Computed values

Task: estimate the HSE06 result for AlIn₃S₄ (space group C2/m) (Cm-ordered, unlike-pair fraction 50%).
Answer: calculated band gap 2.16 eV

Q: What does PBEsol give for SrMgPd₂Cd (space group I-4m2)?
A: The volume is 21.8 Å³ per atom.

Q: What does MACE-MPA-0 (machine-learned potential) give for Sr3CdO4 (space group Pm-3m)?
A: The energy of formation is -2.42 eV per atom.

Task: estimate the EV93 result for YCuSn₂S₄ (space group P2/m).
Answer: mean electron mass 0.68 electron masses

Q: What does HSE06 give for CsO₂Cl (space group Cmcm) (under biaxial strain of -3% in the (100) plane)?
A: The calculated band gap is 4.30 eV.

Task: estimate the PET-OMat-S+D3(BJ) (machine-learned potential) result for Li₃SeH (space group Pm-3m) (under biaxial strain of -0.5% in the (111) plane).
Answer: energy relative to the unstrained cell 0.202 meV/atom and mean in-plane stress, positive in tension -0.598 GPa

Task: estimate the r2SCAN result for LaTaN₂O (space group Fmmm) (uniaxially strained by -1.5% along [100]).
Answer: lattice constant a 7.797 Å, lattice constant b 8.059 Å, lattice constant c 8.298 Å, density 9.271 g/cm³, mean distance to the nearest neighbour 2.139 Å and shortest distance from O to its first shell of neighbours 2.015 Å

Task: estimate the mBEEF result for Cd₂Zn₂Se₃Te (space group C2).
Answer: hole mass (harmonic mean over directions) 0.280 m_e

Task: estimate the LDA result for chromium ditelluride (space group C2/m) (ferromagnetic alignment).
Answer: density of states within about 0.4 eV of the Fermi level 0.582 states/eV per atom, spin polarisation near the Fermi level 52.35 % and largest spin moment on one atom 2.463 μB

Q: What does PBEsol give for ZrNi2SiGe (space group I4mm)?
A: The volume is 13.9 Å³ per atom.

Q: What does HSE06 give for GeSn₂S₃Se₃ (space group R3) (with the lattice vectors of HfSn₂S₃Se₃)?
A: The calculated band gap is 1.45 eV.

Task: estimate the TM result for CsUAuSe₃ (space group Cmcm) (remark: doubtful: it includes the strain energy of another functional's geometry).
Answer: energy of formation -1.02 eV per atom

Task: estimate the LDA result for Cr₂Cu₂SbS₆ (space group C2/m) (120° magnetic spiral).
Answer: net moment 0.00 μB per atom

Q: What does LDA give for chromium thiobromide (space group Pmmn)?
A: The net moment is 1.00 μB per atom.
Experiment gives CrSBr (Pmmn) a saturation moment per atom of 0.9167 μB (orthorhombic layered van der Waals, single crystal, in a saturating field, magnetization).

Task: estimate the rev-vdW-DF2 result for CaSnO2 (space group Pmmn).
Answer: mean electron mass 0.46 electron masses

Q: What does PET-MAD-S 1.6 (machine-learned potential) give for Cs₂TiClBr₅ (space group I4mm) (remark: without LO-TO splitting)?
A: The top optical phonon is 313 cm⁻¹.

Q: What does HSEsol give for W₃MoS₂Se₄Te₂ (space group P3m1)?
A: The calculated smallest direct gap is 0.514 eV.

Task: estimate the PET-OMat-S (machine-learned potential) result for V₃IrN (space group Pm-3m).
Answer: energy of formation -0.77 eV per atom

Task: estimate the r2SCAN result for Sn3Ge2SiN8 (space group R3m) (+1% uniaxial strain along [1-100], other dimensions held).
Answer: hole mass (harmonic mean over directions) 0.661 m_e, energy relative to the unstrained cell 1.343 meV/atom and uniaxial stress, positive in tension 4.257 GPa

Task: estimate the LDA result for Heusler-type trimanganese silicide (uniaxially strained by +0.5% along [111]).
Answer: volume 10.4 Å³ per atom
Experiment gives unstrained Mn3Si (Fm-3m) a volume of 11.67 Å³/atom (diffraction).

Q: What does LDA give for spinel nickel orthogermanate?
A: The volume is 9.5 Å³ per atom.

Q: What does AM05 give for Ag₄Al₃GaTe₈ (space group Cm) (uniaxially strained by -1.5% along [001])?
A: The calculated band gap is 0.00 eV.

Q: What does r2SCAN give for CdPt₅Pd₂ (space group I4/mmm) (strained +1.8% in shear between [001] and [100])?
A: The density of states within about 0.2 eV of the Fermi level is 1.107 states/eV per atom and the shear stress is 1.354 GPa.

Q: What does HSE06 give for Ag₁₅P₄S₁₆Cl₃ (space group I-43d) (under biaxial strain of +3% in the (110) plane)?
A: The calculated band gap is 2.38 eV.